DFT results

Calculations on the Si3GeSn2(100) surface (Imm2) (H-passivated thin film, t = 6.2 Å) with HSE06@PBE yield a theoretical bandgap of 1.7 eV.
Calculations on a sheet of gamma-GaSe (R3m) (4 layers) with PBE+D3 yield a theoretical bandgap of 1.1 eV. When GaSe (R3m) is measured, the band gap is 3.5 eV (film, doped, 1 layer, 77 K, Scanning tunnelling spectroscopy).
Calculations on the AgAl(11-20) surface (R-3m) (10.4 Å thick film) with DFT-LDA yield a theoretical bandgap of 0.0 eV.
Calculations on CdZnSSe (P3m1) with LAK yield a theoretical bandgap of 2.2 eV. In the lab, Cd0.5Zn0.5S0.5Se0.5 (wurtzite, P63mc) shows a band gap of 2.43 eV (film, 300 K, optical transmission).
With GGA-PBE, we obtain for the zinc-blende aluminum phosphide(110) surface (5.8 Å thick film) a theoretical bandgap of 0.4 eV. Experiment gives bulk AlP (F-43m) a band gap of 2.45 eV (300 K, indirect absorption edge).
With r²SCAN, we obtain for the (11-20) surface of InGaAsSb (R3m) (8.6 Å film) a theoretical bandgap of 1.1 eV.
Calculations on Ti4FeCo3 (Im-3m) with r²SCAN yield a theoretical bandgap of 0.0 eV.
With PBE0, we obtain for Cd4Hg2SeSTe4 (C2) a theoretical bandgap of 1.5 eV.